## 2H-WS$_{2}$ (P6$_{3}$/mmc)
GW (G0W0@r²SCAN) results
calculated E$_{gap}$: 1.51 eV
observed: band gap 1.4 eV (layered van der Waals crystal, 300 K, ionic liquid-gated ambipolar transistor transfer curves)

## SrGa$_{3}$Al$_{4}$ (P4/mmm)
PBEsol results
bulk elastic modulus: 63 GPa

## Ti$_{2}$NiAg (P4mm)
LDA results
DOS within ~0.2 eV of E$_{F}$: 0.608 states/eV per atom
average v$_{F}$: 3.320 10⁵ m/s

## BaSc$_{2}$La (P4/mmm)
HSE06 results
remark: doubtful: it includes the strain energy of another functional's geometry
E$_{form}$: 0.31 eV atom⁻¹